Experiment gives VPt3 (Pm-3m) a volume of 14.49 Å³/atom (diffraction). When VPt3 (space group Pm-3m) (no spin) is calculated with r2SCAN, the atomic volume is 15 Å3/atom.
When TiF4 (space group I4/mmm) (no spin) is calculated with r²SCAN+rVV10, the atomic volume is 12 Å3/atom.
When Na2BiNbO6 (space group R3) is calculated with r2SCAN, the atomic volume is 14 Å3/atom.
When CuSbSe (space group Pmn21) is calculated with r2SCAN, the atomic volume is 21 Å3/atom.
We ran r2SCAN on Sc9Zr10N20 (space group R-3m) and found that its atomic volume is 12 Å3/atom.
We ran r2SCAN on Mg4Se3S (space group Pm-3m) and found that its atomic volume is 20 Å3/atom.
When Zr4AlPb2N2 (space group R3m) is calculated with r2SCAN, the atomic volume is 20 Å3/atom.
When NaCa3Hf4N8 (space group R-3m) is calculated with r2SCAN, the atomic volume is 13 Å3/atom.
When CaMg15O16 (space group Cmmm) is calculated with HSE06, the atomic volume is 10 Å3/atom.
We ran HSE06 on Na2Ca(O2)2 (space group I-42d) and found that its atomic volume is 14 Å3/atom.
When Lu2TaS6 (space group P-31m) is calculated with r²SCAN+D4, the atomic volume is 23 Å3/atom.
We ran r2SCAN on CsNa2SrPd6B2 (space group P6/mmm) and found that its atomic volume is 19 Å3/atom.
We ran r2SCAN on Ni16Ge15Te (space group Amm2) and found that its atomic volume is 14 Å3/atom.
When CaHg2Cl6 (space group P42/mnm) is calculated with r²SCAN+rVV10, the atomic volume is 27 Å3/atom.
When Si4B4O7N4H2 (space group Pm) is calculated with r2SCAN, the atomic volume is 14 Å3/atom.
When Ag8PbMg25In6Te40 (space group P-4) is calculated with r²SCAN+rVV10, the atomic volume is 34 Å3/atom.
When Na3Ga4Nb3N10 (space group P3m1) is calculated with r2SCAN, the atomic volume is 12 Å3/atom.
When NaSr5Zn6O12 (space group P21) is calculated with r2SCAN, the atomic volume is 14 Å3/atom.
When Sn12Ge4Si (space group Fd-3m) is calculated with r2SCAN, the atomic volume is 36 Å3/atom.
In the lab, CuAl2O4 (Fd-3m) shows a volume of 9.33 Å³/atom (diffraction). When CuAl2O4 (space group I41/amd) is calculated with r²SCAN+U+rVV10, the atomic volume is 9 Å3/atom.
We ran r²SCAN+rVV10 on WTeF4 (space group I4mm) and found that its atomic volume is 21 Å3/atom.
We ran r²SCAN+rVV10 on K4MgO3 (space group P21) and found that its atomic volume is 17 Å3/atom.
When CaZr(AsO4)2 (space group I-4m2) is calculated with HSE06, the atomic volume is 12 Å3/atom.
When Hf8Pd9Sn7 (space group F-43m) is calculated with r2SCAN, the atomic volume is 21 Å3/atom.